Calculated properties

| compound | symmetry | observed | functional | remark | formation enthalpy [eV atom⁻¹] |
|---|---|---|---|---|---|
| Au4Ge | I4/m | - | BEEF-vdW | - | 0.06 |
| Sc<sub>4</sub>IrNi<sub>2</sub>Zn | #166 | - | PBEsol | - | -0.61 |
| HfZr<sub>2</sub>Se<sub>3</sub>Te<sub>3</sub> | #156 | - | HSE06 | doubtful: it includes the strain energy of another functional's geometry | -1.29 |
| Sr<sub>2</sub>CaMgCl<sub>8</sub> | #65 | - | TM | - | -2.40 |
| WOBr2I2 | P1 | - | LDA | doubtful: it includes the strain energy of another functional's geometry | -1.14 |
| WSn<sub>3</sub>S<sub>6</sub>Se<sub>2</sub> | #6 | - | r2SCAN+rVV10 | doubtful: it includes the strain energy of another functional's geometry | -0.51 |
| zincblende SrO | - | SrO (NaCl type, Fm-3m): formation enthalpy = -592 kJ/mol (298 K) | AM05 | - | -2.55 |
| Zr<sub>2</sub>PdAuGa<sub>4</sub> | #38 | - | MACE-MPA-0 (machine-learned potential) | - | -0.57 |
| ScKSnS<sub>4</sub> | #74 | - | AM05 | doubtful: it includes the strain energy of another functional's geometry | -1.12 |
| TaTiRu10 | Pmmm | - | r2SCAN | - | -0.11 |
| BaZrP2 | P4/nmm | - | PET-OMat-S (machine-learned potential) | - | -1.14 |
| Ag<sub>2</sub>MgGeS<sub>4</sub> | #121 | - | PBEsol | - | -0.40 |
| Sc2Co3In | P63/mmc | - | WC | doubtful: it includes the strain energy of another functional's geometry | -0.23 |
| Y<sub>2</sub>TaMoCSi<sub>2</sub> | #8 | - | r2SCAN | - | -0.70 |
| IrPt<sub>2</sub>CoAl<sub>4</sub> | #65 | - | PBEsol | - | -0.85 |
| Ti<sub>5</sub>Nb | #191 | - | r2SCAN | - | 0.04 |
| Ca<sub>3</sub>Al<sub>2</sub>O<sub>6</sub> | #139 | Ca3Al2O6 (Pa-3): formation enthalpy = -861 kcal/mol (298 K) | mBEEF | doubtful: it includes the strain energy of another functional's geometry | -3.26 |
| ZrTiV<sub>3</sub>Fe | #160 | - | PET-OMat-S (machine-learned potential) | - | -0.13 |
| SrCoHgGa2 | P4/mmm | - | LDA | - | -0.38 |
| Au<sub>5</sub>Zn<sub>4</sub>Ge | #123 | - | r2SCAN | - | -0.12 |
| In<sub>7</sub>PAs<sub>6</sub> | #160 | - | r2SCAN | - | -0.38 |
| Hf<sub>2</sub>ZrTi<sub>3</sub>Ge<sub>2</sub>Si | #38 | - | PBEsol | - | -0.81 |
| CsAgS<sub>3</sub> | #15 | - | MS0 | doubtful: it includes the strain energy of another functional's geometry | -0.51 |
| Ti<sub>3</sub>V<sub>3</sub>MoCo | #42 | - | MACE-MPA-0 (machine-learned potential) | - | -0.05 |
| FePt<sub>6</sub>Hg | #123 | - | SevenNet-l3i5 (machine-learned potential) | - | -0.06 |
| TaPtNi2 | P4/mmm | - | r2SCAN+rVV10 | - | -0.37 |
| Cs<sub>2</sub>La<sub>2</sub>TeSe<sub>3</sub> | #156 | - | PBEsol | - | -1.70 |
| Fe<sub>5</sub>CoNi<sub>6</sub> | #71 | - | PBEsol | - | -0.05 |
| ZrTe<sub>2</sub> | #186 | ZrTe2 (P-3m1): formation enthalpy = -294.1 kJ/mol (powder, 298.15 K, fluorine combustion calorimetry) | HSE06+D3(BJ) | doubtful: it includes the strain energy of another functional's geometry | -1.00 |
| C<sub>10</sub>H<sub>7</sub>As<sub>3</sub> | #2 | - | r2SCAN+rVV10 | - | 0.24 |
| RbAgC<sub>2</sub> | #123 | - | HSE06 | - | 0.34 |
| Ir<sub>4</sub>Pt<sub>5</sub> | #139 | - | r2SCAN | - | 0.09 |